Measurements on RhNb (P4/mmm) at ambient pressure find a volume of 15.38 Å³/atom (diffraction). With PBEsol, we obtain for RhNb (space group No. 10) (at 9 gigapascals) an atomic volume of 15 A^3/atom.

Calculations on GaGeO<sub>3</sub> (space group No. 162) with HSE06 (remark: doubtful: it includes the strain energy of another functional's geometry) yield a formation energy of -1.7 eV atom⁻¹.